We ran LDA on an Al dopant on a Sn site in SnPb2Se2Te (C2/m) (1 in every 5 substituted) (remark: doubtful) and found that its ΔE_sub is -0.3 eV.

We ran PBE+D3(BJ) on a 2D sheet of Hf2ZrTiS8 (C2/m) (number of layers: 2) and found that its average nearest-neighbour interatomic distance is 2.493 Å, its out-of-plane distance between the outermost atoms is 8.712 Å and its mean interlayer d-spacing is 5.727 Å.

When the (010) surface of SnSi2Ge3 (Imm2) (12.1 Å film, hydrogen-capped) is calculated with PBE0@PBE, the electron affinity (EA) is 2.9 eV.

Measurements on Ca2ZnN2 (I4/mmm) find a band gap of 1.6 eV (crystalline Ca2ZnN2, powder). When Ca2ZnN2 (I4/mmm) is calculated with r²SCAN, the calculated VBM–CBM gap is 1.0 eV.

We ran r2SCAN+D3(BJ) on a neutral Ga-on-P antisite (site 2 of 4) in GaAl3P4 (P1) (supercell size: 32 atoms) and found that its calculated max. energy gap near E_F is 0.581 eV and its calculated energy gap between occupied and unoccupied states is 0.413 eV.

We ran GGA-PBEsol on K2TaNbO6 (R3m) and found that its atomic volume is 13 A^3/atom.

When Si5GeSn4 (R3m) is calculated with PET-OMat-S (machine-learned potential), the formation energy is 0.1 eV per atom.

We ran rSCAN on a neutral vacant Sc site in YSc3B8 (P6/mmm) (relative to the pure elements, supercell of 24 atoms) (remark: doubtful: it includes the strain energy of another functional's geometry) and found that its E_form is 5.3 eV.

When the (11-20) surface of Cd2SSe (P3m1) (8.6 Å film) is calculated with PET-OMAD-S+D3(BJ) (machine-learned potential), the surface energy σ is 0.5 J m⁻².

We ran MACE-MPA-0+D3(BJ) (machine-learned potential) on Ga2PSb (Pmc21) and found that its bulk modulus K is 71 GPa.

When MnInAl (Fmmm) is calculated with r²SCAN, the mean density of states in a window of roughly ±0.4 eV centred on E_F is 0.515 states/eV per atom, the spin polarization near E_F is -26.80 % and the maximum local spin moment is 2.659 μB.

We ran r2SCANh on a Li dopant on a Ge site in GeBi2Se4 (R3m) (1 in every 4 substituted) (remark: doubtful) and found that its net magnetic moment of the simulation cell (spin only) is 0.245 μB and its maximum local spin moment is 0.048 μB.

When Ca3Ag3PAs2 (P3) is calculated with GGA-PBEsol, the lattice parameter a is 7.037 Å and the c-axis length is 4.218 Å.

We ran MS2 on MgVSbO6 (Cm) (remark: doubtful: it includes the strain energy of another functional's geometry) and found that its ΔH_mix relative to MgV2O6 (C2/m) and MgSb2O6 (C2/m) is 16.17 meV/atom.

We ran GGA-PBE on Mg5HgSTe3Se2 (Cm) (remark: doubtful: it includes the strain energy of another functional's geometry) and found that its formation energy is -0.9 eV per atom.

When YScInN3 (P3m1) is calculated with GGA-PBE, the calculated minimum direct band gap is 2.042 eV.